{"compound": "Na2Mg3F8", "space_group": "R-3m", "method": "diffusion Monte Carlo on cohesion (with LDA's fixed nodes)", "diffusion Monte Carlo cohesive energy [eV per atom]": 4.67}
{"compound": "MgSiO₃", "space_group": "#2", "method": "DFT-r2SCAN", "atomic volume [Å^3/atom]": 10.4, "expt.": "MgSiO3 (Pbca): volume = 10.40 Å³/atom (diffraction)"}
{"compound": "Al₃ZnIr₄", "space_group": "#47", "method": "DFT-r2SCAN", "mass density [g/cm^3]": 14.16, "decomposition energy (negative if stable) [meV atom⁻¹]": 7, "energy of cohesion [eV per atom]": 5.98, "DOS at E_F [per eV per atom]": 0.14}
{"compound": "Zn₂BaO₃", "space_group": "#36", "method": "the RPA on formation and cohesion (on r²SCAN's orbitals)", "formation energy E_f at the RPA level [eV per atom]": -2.11, "RPA cohesive energy [eV per atom]": 4.01}